First-principles data

Compound, Symmetry, System, Theory, Remark, Result, measured
Sr₃SiO, Imma, +0.5% biaxial strain parallel to (100), r²SCAN, -, volume 25.9 Å³/atom, unstrained Sr3SiO (Pnma): volume 25.54 Å³/atom (diffraction)
Ta-Au-Ni compound TaAu₆Ni₂, C2/m, using the TaPt₆Ni₂ cell parameters, PBEsol, -, mean density of states in a window of roughly ±0.2 eV centred on E_F 0.363 states/eV per atom, -
CaMg₅As₄ (calcium magnesium arsenide), P3̄m1, +2% biaxial strain parallel to (0001), HSE06, -, lattice constant a 4.390 Å; lattice parameter c 13.67 Å; volumetric mass density 3.357 g/cm³; average nearest-neighbor distance 2.733 Å; shortest Ca–neighbor distance in the first coordination shell 3.097 Å; maximum first-shell bond length around calcium 3.097 Å, -
BaNa₂GeSSe₃, P1, -, r²SCAN, -, volume 26.1 Å³/atom, -
Nb-Ru-Al compound NbRu₄Al₃, P4/mmm, -, HISS, -, mean density of states in a window of roughly ±0.2 eV centred on E_F 0.269 states/eV per atom; G_Hill 135.2 GPa; E_Hill 344.0 GPa; elastic stiffness c11 450.4 GPa; elastic stiffness c12 157.7 GPa; elastic stiffness c13 144.9 GPa, -
chalcopyrite CuGaS₂, -, uniaxial strain ε = -0.75% along [100], PET-OMat-S (machine-learned potential), -, strain energy E_s 0.178 meV atom⁻¹; uniaxial normal stress (compression negative) -0.415 GPa, -
Au₂MgGeS₄, Pmn2₁, -, r²SCAN, doubtful, conduction-band effective mass 0.60 m_e, -
CISb, Pmmn, -, HSE06+D3, -, volume 42.5 Å³/atom, -
Ba₂Ag₂Zn₄GaPb, C2, uniaxial strain ε = -0.8% along [010], r²SCAN, -, maximum first-shell bond length around gallium 2.630 Å; mean ε_trans 0.287 %, -
MoTaSe₄ (molybdenum tantalum selenide), C2/m, using the ZrTaSe₄ cell parameters, rev-vdW-DF2, -, mean density of states in a window of roughly ±0.2 eV centred on E_F 0.677 states/eV per atom, -
SnBr₂O₃S₂, P3₁21, -, r²SCAN+D3(BJ), -, conduction-band effective mass 1.31 m_e, -
Zr-Pd-Cu-In compound ZrPdCuIn, F4̄3m, -, PET-OMat-S (machine-learned potential), -, lowest ω_opt(Γ) (< 0 if imaginary) 102.6 cm-1, -
Ir-Ni-Cu compound IrNi₅Cu₄, P4/mmm, -, PET-OMat-S (machine-learned potential), -, lowest ω_opt(Γ) (< 0 if imaginary) 57.10 cm-1, -
Mn-Fe-Ni-Ga compound MnFeNi₄Ga₂, P4/mmm, -, r²SCAN, without LO-TO splitting, top zone-centre optical mode 283 cm-1, -
PdO₂F, C222₁, -, HSE06, -, volume 11.9 Å³/atom, -
Ti2GaN, P63/mmc, +1.6% uniaxial strain along [1-100], MS1, -, mean density of states in a window of roughly ±0.2 eV centred on E_F 0.402 states/eV per atom, -
In₂NAs, R3m, using the In₂NSb cell parameters, MS2, -, mean density of states in a window of roughly ±0.2 eV centred on E_F 0.244 states/eV per atom, -
Fe-Rh-Pd compound FeRhPd₂, P4/mmm, -, PET-OMat-S (machine-learned potential), -, E_form -0.03 eV/atom, -
TaTi3C2Si2, Pmm2, -, r²SCAN, -, lattice constant a 3.031 Å; unit-cell parameter b 5.696 Å; lattice parameter c 6.414 Å; volumetric mass density 6.070 g/cm³; average nearest-neighbor distance 2.286 Å; shortest Si–neighbor distance in the first coordination shell 2.643 Å, -
TiV2Cu, P4mm, on the lattice of TiNb2Cu, PBEsol+SOC, -, calculated bandgap 0.00 eV, -
Rh2AuGe, Fm-3m, -, SevenNet-0 (machine-learned potential), -, E_form -0.18 eV/atom, -
CdPbBiSb (cadmium lead bismuth antimonide), I2₁2₁2₁, -, OFR2, doubtful: it includes the strain energy of another functional's geometry, E_form 0.09 eV/atom, -
Zn₂Pb₃SnS₆ (zinc lead tin sulfide), P3m1, -, PET-OMAD-S (machine-learned potential), without LO-TO splitting, top zone-centre optical mode 256 cm-1, -
ZrTiIr4Cu2, P4/mmm, at 8 GPa, SevenNet-l3i5 (machine-learned potential), doubtful: it relaxed to a cell whose proportions differ from the given one's by over 8%, volume 14.4 Å³/atom, -